First-principles data

DFT-r2SCAN run on Si2GeSn (P3m1, no. 156), [1-100] axis strained uniaxially by -0.75% finished: density of states within about 0.2 eV of the Fermi level = 0.056 states/eV per atom, energy relative to the unstrained cell = 0.527 meV/atom, uniaxial stress, positive in tension = -0.893 GPa
DFT-r2SCAN run on PtPdSi2 (Pmn21, no. 31) finished: volume = 14.9 Å³ per atom
DFT-HSE06 run on Ge2InGaS5 (P3m1, no. 156) (remark: doubtful: the step to a band edge, which was taken from another method's bands, may not hold here) finished: computed smallest direct gap = 1.125 eV
WC run on Ga3AlO6 (Cm, no. 8) finished: mean electron effective mass = 0.26 electron masses
MACE-MPA-0 (machine-learned potential) run on TaNbRu2 (P4/mmm) finished: lowest optical phonon at the zone centre (negative if imaginary) = 74.58 cm⁻¹
DFT-PBEsol run on Pt3Zn3Sn2 (P-6m2, no. 187), (0001) biaxial strain, ε = -1.5% (remark: doubtful) finished: density of states within about 0.2 eV of the Fermi level = 0.341 states/eV per atom
HSE06@PBE run on Zn6MoWN8 (Pm, no. 6), (010) biaxial strain, ε = +1.5% finished: computed band gap = 3.66 eV
DFT-PBEsol run on Ca3MnO4 (C2/m, no. 12) finished: lattice constant a = 10.93 Å, lattice constant b = 3.320 Å, lattice constant c = 5.742 Å, density = 3.869 g/cm³, mean distance to the nearest neighbour = 2.310 Å, β of the conventional cell = 99.73 °
DFT-HSE06 run on CrBr2 (P42/mnm, no. 136), pressure: 3 GPa finished: largest spin moment on one atom = 3.608 μB
WC run on FePt (Pm-3m, no. 221) (remark: not the ground state) finished: net magnetic moment = 1.72 μB per atom [experimental value: FePt (L1_0, P4/mmm): saturation moment per atom = 1.7 μB (approximate value, magnetometry)]
DFT-r2SCAN run on Co2Cu3 (R-3m, no. 166) (remark: doubtful: it includes the strain energy of another functional's geometry) finished: formation energy = 0.10 eV per atom
PBE+D3(BJ) run on TaReS2Se2 (P3m1, no. 156) finished: formation energy = -0.63 eV per atom
rigid-ion Morse (force field) run on NiO (R-3m, no. 166), [11-20] axis strained uniaxially by +3% finished: volume = 9.3 Å³ per atom [experimental value: unstrained NiO (Fm-3m): volume = 9.11 Å³/atom (diffraction)]
DFT-HSE06 run on Zn3S2Se (P3m1, no. 156) finished: computed smallest direct gap = 2.777 eV
DFT-PBEsol run on SrTiO3 (Amm2) (remark: without LO-TO splitting) finished: highest zone-center phonon frequency = 544 cm⁻¹ [experimental value: SrTiO3 (cubic perovskite, Pm-3m): highest zone-centre phonon = 546.1 cm⁻¹ (single crystal, 300 K, FTIR reflectivity)]
DFT-PBEsol run on NaLiTa2S6 (R32, no. 155) finished: volume = 19.8 Å³ per atom
DFT-PBEsol run on HfSi5N8 (I-4, no. 82), cell parameters taken from HfGe5N8 (remark: doubtful) finished: hole mass (harmonic mean over directions) = 2.658 m_e
DFT-PBE run on LaYBr3Cl3 (P-6, no. 174), (0001) biaxial strain, ε = +0.75% finished: volume = 28.3 Å³ per atom
DFT-PBE run on CaCdF4 (P4/mmm, no. 123), (100) biaxial strain, ε = +0.8% (remark: doubtful) finished: lowest optical phonon at the zone centre (negative if imaginary) = 53.55 cm⁻¹
MS2 run on Cr3GeO8 (Pmmm, no. 47) finished: net magnetic moment = 0.50 μB per atom
DFT-r2SCAN run on AgPb2Sn2 (Ccc2, no. 37) (remark: doubtful) finished: lattice constant b = 12.26 Å, lattice constant c = 6.569 Å
r2SCAN+D4+SOC run on MgLiBi (P4/nmm, no. 129) finished: density of states within about 0.2 eV of the Fermi level = 0.188 states/eV per atom
MS2 run on AlB2N3 (Cm, no. 8), under biaxial strain of +2.4% in the (001) plane, other dimensions fixed finished: computed band gap = 3.27 eV
PBE+U run on Ag2CoNiF7 (C2/m) finished: formation energy = -1.91 eV per atom
EAM (force field) run on WCoCuAl (Pmm2) (remark: doubtful: it relaxed to a cell whose proportions differ from the given one's by over 8%) finished: shear modulus (Hill average) = 43.51 GPa, Young's modulus (Hill average) = 119.5 GPa, Poisson's ratio (Hill average) = 0.373, longitudinal speed of sound in a polycrystal = 4.647 km/s, transverse speed of sound in a polycrystal = 2.089 km/s, elastic Debye temperature = 291.9 K
DFT-PBEsol run on NaLi3H8N4 (C2, no. 5), pressure: 4.5 GPa finished: longest distance from N to its first shell of neighbours = 1.031 Å, change in volume = -15.26 %
AM05 run on Cd3PbS4 (Amm2) finished: volume = 27.6 Å³ per atom
DFT-r2SCAN run on Al2AsSb (P4/mmm), at 4 GPa finished: lowest optical phonon at the zone centre (negative if imaginary) = -56.04 cm⁻¹
AM05 run on Ni3Au3InSn (Pmm2, no. 25) finished: net magnetic moment = 0.07 μB per atom
DFT-PBE run on TaNbC2 (P3m1, no. 156) finished: volume = 11.3 Å³ per atom
DFT-PBEsol run on La3TiAl2O9 (P4/mmm, no. 123) finished: volume = 11.2 Å³ per atom
rigid-ion Morse (force field) run on ScAlO3 (R3, no. 146) finished: volume = 10.1 Å³ per atom [experimental value: ScAlO3 (Pnma): volume = 9.30 Å³/atom (diffraction)]